When AuLiTe (Fddd) (+3% uniaxial strain along [010]) is calculated with PBE, the calculated lowest direct band-gap energy E_dir is 1.582 eV. When Al2ZnS2Se2 (Cmm2) is calculated with HSEsol, the calculated lowest direct band-gap energy E_dir is 3.122 eV. When Mg2GeO4 (P-3m1) is calculated with HSE06@PBE, the calculated lowest direct band-gap energy E_dir is 5.120 eV. As measured, Mg2GeO4 (spinel, Fd-3m) has an optical gap of 5.1 eV (film, spectroscopic ellipsometry). We ran PBEsol on bismuth orthotantalate (BiTaO4) (Cmmm) and found that its calculated lowest direct band-gap energy E_dir is 1.742 eV. In experiments on BiTaO4 (P-1), the band gap is 2.77 eV (powder, UV-visible diffuse reflectance). When SiGe3O8 (Immm) (-3% biaxial strain in the (001) plane, other dimensions held) is calculated with HSE06@PBE, the calculated lowest direct band-gap energy E_dir is 4.711 eV. When h-boron nitride (P6_3/mmc) (-0.8% uniaxial strain along [0001]) is calculated with PBE0@PBE, the calculated lowest direct band-gap energy E_dir is 5.479 eV. Experiment gives BN (hexagonal (layered), P63/mmc) a smallest direct gap of 6.42 eV (film, 300 K, photocurrent excitation spectroscopy). We ran RPBE on SnSi11 (R3) and found that its calculated lowest direct band-gap energy E_dir is 0.944 eV. When Zr2TiHfO8 (I-42m) (+2.25% biaxial strain in the (001) plane) is calculated with GW (G0W0@PBE), the calculated lowest direct band-gap energy E_dir is 5.179 eV. When Sn5MgO6 (P4mm) (+1.6% biaxial strain in the (001) plane, other dimensions held) is calculated with PBE0@PBE, the calculated lowest direct band-gap energy E_dir is 2.734 eV. When MgGeO2 (P4mm) is calculated with LDA, the calculated lowest direct band-gap energy E_dir is 2.093 eV. When Al2PbCeO6 (R32) is calculated with HSE06, the calculated lowest direct band-gap energy E_dir is 1.212 eV. When Al3GaO6 (R-3) is calculated with r2SCAN0, the calculated lowest direct band-gap energy E_dir is 8.159 eV. When Al3GaO6 (alloy, R-3c) is measured, the band gap is 7.88 eV (film, XPS energy-loss onset). When rock-salt strontium monotelluride (Fm-3m) is calculated with PBE+D3, the calculated lowest direct band-gap energy E_dir is 2.412 eV. In the lab, it shows a smallest direct gap of 3.6 eV (optical spectroscopy). We ran HSE06 on Sn3HfO8 (I-42m) and found that its calculated lowest direct band-gap energy E_dir is 3.643 eV. When ScGe2SbTe5 (P3m1) (at 2 GPa) is calculated with HSE06 (remark: doubtful: the step to a band edge, which was taken from another method's bands, may not hold here), the calculated lowest direct band-gap energy E_dir is 0.503 eV. We ran HSE06@PBE on HfWO5 (Pmn21) (-1.2% uniaxial strain along [100]) and found that its calculated lowest direct band-gap energy E_dir is 2.619 eV. When MgBaOSe (Pm) is calculated with HSE06, the calculated lowest direct band-gap energy E_dir is 2.854 eV. We ran HSE06@PBE on MgCd5S3Se3 (P3m1) and found that its calculated lowest direct band-gap energy E_dir is 1.671 eV. We ran PBEsol0 on TiAl2SrO6 (P4/mmm) and found that its calculated lowest direct band-gap energy E_dir is 2.397 eV. We ran RPBE on AlGaIn2S6 (P-6m2) (at 1.5 GPa) and found that its calculated lowest direct band-gap energy E_dir is 0.547 eV. When Na4AuCuP2 (C2/m) is calculated with PBE+D3(BJ), the calculated lowest direct band-gap energy E_dir is 0.473 eV. We ran PBEsol on scandium sesquisulfide (Sc2S3) (C2/m) and found that its calculated lowest direct band-gap energy E_dir is 1.465 eV. Experimentally, Sc2S3 (Fddd) has a band gap of 2.8 eV. We ran HSE06@PBE on Hg2BaSi2Se7 (Pc) and found that its calculated lowest direct band-gap energy E_dir is 1.852 eV. When SiGeO4 (P-4m2) (on the lattice of TiGeO4) is calculated with LDA, the calculated lowest direct band-gap energy E_dir is 1.502 eV. We ran PBEsol on GaBN2 (P3m1) and found that its calculated lowest direct band-gap energy E_dir is 3.319 eV. When ScInSe3 (P6_3/mmc) is calculated with B3LYP, the calculated lowest direct band-gap energy E_dir is 1.348 eV. When monoclinic indium digermanate (+1.2% uniaxial strain along [001]) is calculated with HSEsol, the calculated lowest direct band-gap energy E_dir is 3.681 eV. When unstrained In2Ge2O7 (C2/m) is measured, the band gap is 4.43 eV. When hafnium orthosilicate (HfSiO4) (C2/m) (on the lattice of HfTiO4) is calculated with PBE, the calculated lowest direct band-gap energy E_dir is 4.050 eV. When Al3B4N7 (Cm) (at 2 GPa) is calculated with HSE06@PBE, the calculated lowest direct band-gap energy E_dir is 4.559 eV. When Al2InYN4 (Cm) (on the lattice of YInGa2N4) is calculated with PBE, the calculated lowest direct band-gap energy E_dir is 1.315 eV. When wurtzite gallium(III) phosphide (-1% uniaxial strain along [11-20]) is calculated with GW (G0W0@PBE), the calculated lowest direct band-gap energy E_dir is 2.176 eV. As measured, GaP (wurtzite, P63mc) has a band gap of 2.13 eV (nanostructure, 4 K). We ran HSE03 on cubic barium titanium oxide (Pm-3m) (-2.4% uniaxial strain along [110]) and found that its calculated lowest direct band-gap energy E_dir is 2.917 eV. In experiments on unstrained BaTiO3 (Pm-3m), the band gap is 3.41 eV (thermal gap from high-temperature equilibrium conductivity (above 600 C), conductivity minimum vs PO2).